First-principles data

Crystal	Space group	Case	Theory	Result	observed
SnGe₂SiO₈	Cmmm, no. 65	under uniaxial strain of -1.6% in the [010] direction	HSE06@PBE	calculated band gap 3.85 eV	-
rocksalt TaC	Fm3̄m, no. 225	-	PET-OMAD-S (machine-learned potential)	shear modulus (Hill average) 156.3 GPa; Young's modulus (Hill average) 400.9 GPa; elastic constant C11 663.2 GPa; elastic constant C12 129.3 GPa; elastic constant C44 107.5 GPa; Poisson's ratio (Hill average) 0.282	shear modulus = 216 GPa (room-temperature experiment of Brown et al. 1966), Young's modulus = 560 GPa, C11 = 550 GPa (B1, single crystal, neutron data), C12 = 150 GPa (B1, single crystal, neutron data), C44 = 190 GPa (B1, single crystal, neutron data), Poisson's ratio = 0.24 (face centered cubic)